Task: estimate the r²SCAN result for W2Rh (space group Fd-3m).
Answer: Poisson's ratio from the Hill-averaged bulk and shear moduli 0.344, longitudinal acoustic velocity (polycrystalline average) 4.880 km/s, polycrystalline shear wave velocity 2.380 km/s and Debye temperature ΘD from the average sound velocity 314.9 K

Task: estimate the PET-OMAD-S (machine-learned potential) result for ordered In0.5Ga0.5Se (space group R-3m) (remark: without LO-TO splitting).
Answer: highest phonon wavenumber at q = 0 (without LO–TO splitting) 147 cm⁻¹

Task: estimate the r²SCAN result for VAuAl (space group Cmcm).
Answer: mean atomic volume 16 Å3/atom

Task: estimate the HSE12s result for AuBO2 (space group C2/m) (on the lattice of AgBO2).
Answer: theoretical minimum direct energy gap 2.612 eV

Task: estimate the MACE-MPA-0+D3(BJ) (machine-learned potential) result for wurtzite CdSe (space group P6_3mc) (+2% uniaxial strain along [1-100], other dimensions held).
Answer: strain energy 2.138 meV atom⁻¹ and uniaxial stress σ (positive in tension) 1.173 GPa

Task: estimate the SG4 result for Hf2TiInC (space group P4/mmm) (remark: without LO-TO splitting).
Answer: highest phonon wavenumber at q = 0 (without LO–TO splitting) 629 cm⁻¹

Q: What does GGA-PBEsol give for ordered Ba0.5Ca0.5Se0.5S0.5 (space group P1) (remark: doubtful)?
A: The electron effective mass m* is 0.40 m0.

Task: estimate the HSE result for MgBeZn2Te4 (space group R3m) (-0.8% biaxial strain in the (10-10) plane).
Answer: mean atomic volume 28 Å3/atom

Task: estimate the GGA-PBEsol result for BaPtS6 (space group P-1).
Answer: GH 10.34 GPa, VRH Young's modulus 26.74 GPa, Poisson's ratio from the Hill-averaged bulk and shear moduli 0.293, longitudinal acoustic velocity (polycrystalline average) 3.038 km/s and polycrystalline shear wave velocity 1.643 km/s

When unstrained MgTe (F-43m) is measured, the band gap is 3.6 eV.
Q: What does HSE give for zinc blende MgTe (+2% uniaxial strain along [110])?
A: The theoretical energy band gap is 3.2 eV.

Q: What does GGA-PBEsol give for ScNbO4 (space group I4_1/amd)?
A: The reciprocal of the direction-averaged inverse hole effective mass is 1.361 m0.

Task: estimate the AM05 result for HfVPt2 (space group Imma).
Answer: formation enthalpy -0.6 eV atom⁻¹

Task: estimate the PET-OMAD-S (machine-learned potential) result for Rb2AlH5 (space group P4/mmm).
Answer: minimum optical phonon frequency ω_min at the Γ point (imaginary modes negative) 72.27 cm⁻¹

Q: What does HSE give for RbCuS (space group Cmcm)?
A: The theoretical minimum direct energy gap is 2.860 eV.

Task: estimate the WC result for Y6Al2C (space group Fm-3m) (remark: doubtful: it includes the strain energy of another functional's geometry).
Answer: formation enthalpy -0.4 eV atom⁻¹

Task: estimate the r²SCAN result for LuRhH6 (space group R-3m).
Answer: electron effective mass m* 0.50 m0

Task: estimate the GGA-PBEsol result for SrGeSb2O8 (space group C2/m).
Answer: minimum optical phonon frequency ω_min at the Γ point (imaginary modes negative) -54.29 cm⁻¹, mean electronic dielectric constant ε∞ 3.926 and static refractive index n(0) averaged over directions 1.981

Task: estimate the r²SCAN result for TaTe4 (space group P4/mcc) (+1.12% shear strain between [110] and [001]).
Answer: minimum optical phonon frequency ω_min at the Γ point (imaginary modes negative) 47.38 cm⁻¹

Task: estimate the DD-r2SCANH result for CdBe2S2Se (space group Imm2) (+1.6% uniaxial strain along [100]).
Answer: theoretical energy band gap 3.4 eV

Q: What does HSE06+D3(BJ) give for AsH (space group Cm)?
A: The mean atomic volume is 15 Å3/atom.

Task: estimate the r²SCAN result for CaSc3N (space group Pm-3m).
Answer: density 3.061 g/cm³, average nearest-neighbor distance 2.534 Å, lattice parameter along the a axis 4.680 Å and mean bond length between the Ca site and its 12 nearest neighbours 3.309 Å

Task: estimate the r²SCAN result for CdLaYAl (space group F-43m) (on the lattice of MgLaYAl).
Answer: minimum optical phonon frequency ω_min at the Γ point (imaginary modes negative) 101.0 cm⁻¹

Task: estimate the HSE06+D3(BJ) result for ScAt3 (space group Cmcm).
Answer: theoretical minimum direct energy gap 2.052 eV, GH 11.10 GPa, VRH Young's modulus 27.69 GPa and Poisson's ratio from the Hill-averaged bulk and shear moduli 0.247

Task: estimate the HSE result for Zr2GaSb3 (space group P-4m2) (remark: doubtful: it includes the strain energy of another functional's geometry).
Answer: formation enthalpy -0.7 eV atom⁻¹